{"formula": "monoclinic In6Ga2Se5S3", "sg": "Pm", "case": "-2.4% (001) biaxial strain", "xc": "PBE+D3(BJ)", "volume [Å³/atom]": 26.2}
{"formula": "trigonal WMo2N3", "sg": "P-3m1", "xc": "DFT-PBEsol", "volume [Å³/atom]": 9.9}
{"formula": "tetragonal NaLaTi2O6", "sg": "P4/mmm", "case": "under an applied pressure of 12 GPa", "xc": "DFT-PBE", "volume [Å³/atom]": 11.2}
{"formula": "rhombohedral CsSbF6", "sg": "R-3", "xc": "PET-OMAD-S (machine-learned potential)", "volume [Å³/atom]": 18.9, "observed": "volume 18.62 Å³/atom (diffraction)"}